First-principles data

Crystal & Symmetry & System & Theory & Remark & Result & observed \\
\hline
Ba2LaNbO6 & C2/m & +2% uniaxial strain along [010] & r2SCAN+D3(BJ) & - & lowest optical phonon at the zone centre (negative if imaginary) 42.34 cm⁻¹; mean electronic relative permittivity 4.486; long-wavelength refractive index (mean over directions) 2.118 & - \\
tetragonal AuCu$_3$ & I4/mmm, #139 & - & GGA-PBEsol & - & volume 13 Å³/atom & AuCu3 (Pm-3m): volume 13.08 Å³/atom (diffraction) \\
rhombohedral CoPdGe$_4$ & R$\bar{3}$m, #166 & - & DFT-LDA & - & density of states within about 0.2 eV of the Fermi level 0.371 states/eV per atom & - \\
orthorhombic ordered Ga$_{0.5}$Al$_{0.5}$Te & Pnma, #62 & - & GGA-PBEsol & doubtful & static dielectric constant 26 & - \\
Li3BiS4 & I-42m & - & PET-MAD-S 1.6 (machine-learned potential) & - & lowest optical phonon at the zone centre (negative if imaginary) 95.58 cm⁻¹ & - \\
orthorhombic MgMoO$_4$ (magnesium molybdate) & Cmcm, #63 & - & HSE & - & computed smallest direct gap 5.468 eV; hole mass (harmonic mean over directions) 1.281 m_e & MgMoO4 (C2/m): band gap 4.97 eV (single crystal, optical absorption edge) \\
rhombohedral Pb$_4$MgS$_4$Se & R$\bar{3}$m, #166 & - & PBE0 & - & computed band gap 1.3 eV & - \\
orthorhombic ScNb$_5$ & Cmmm, #65 & - & GGA-PBEsol & - & lowest optical phonon at the zone centre (negative if imaginary) 113.5 cm⁻¹ & - \\